According to r²SCAN+rVV10, orthorhombic ordered Sc0.5Al0.5N [Pmc21, #26] has a net spin moment of 0.00 μ_B/atom.
According to r²SCAN, ThCr2Si2-type LaPd2As2 has a volume per atom of 19.6 Å^3/atom.
According to r²SCAN+rVV10, Ruddlesden–Popper Ba3Zr2O7 has an incompressibility of 135 GPa.
At the r²SCAN level, trigonal LaMg6Sn2 [P-3m1, #164] shows a net spin moment of 0.00 μ_B/atom.
At the r²SCAN level, monoclinic Hf15OsGe16 [Cm, #8] shows a crystallographic density Dx of 11.57 g cm⁻³, an E_hull (compound itself excluded from the hull) of 89 meV/atom, a cohesion energy of 5.76 eV atom⁻¹ and a DOS at the Fermi level of 0.31 per eV per atom.
At the r²SCAN+rVV10 level, monoclinic LiDyW2O8 [P2/c, #13] (remark: 4f moments left out) shows a net spin moment of 0.00 μ_B/atom.
According to r²SCAN, a neutral oxygen vacancy in tetragonal LiGeBO4 [I-4, #82] has a ΔM_tot per vacancy of 0.00 Bohr magnetons.
According to r²SCAN, tetragonal V4Zn5 [I4/mmm, #139] has a volume per atom of 13.7 Å^3/atom. Experimentally, it has a volume of 14.22 Å³/atom (diffraction).
According to r²SCAN, a neutral copper vacancy in orthorhombic Cu3GeSe4 [Pmn21, #31] has a ΔM_tot per vacancy of 0.00 Bohr magnetons.
According to r²SCAN, tetragonal Ni6SiS2 [I4mm, #107] has a maximum magnetic moment on an individual atom of 0.37 Bohr magnetons, a magnetisation μ0M of 0.00 T, a Fermi-level spin polarization magnitude of 0.00 % and an energy of the lowest non-ferromagnetic order relative to the ferromagnetic state of -6 meV per magnetic atom.
According to r²SCAN, orthorhombic Fe5Ga3Si2 [Cmcm, #63] has a maximum magnetic moment on an individual atom of 2.44 Bohr magnetons, a magnetisation μ0M of 0.00 T, a Fermi-level spin polarization magnitude of 0.00 % and an energy of the lowest non-ferromagnetic order relative to the ferromagnetic state of -24 meV per magnetic atom.
According to GGA-PBEsol, the (131) surface of WMo [Cmmm] has an E_surf of 3.51 J/m².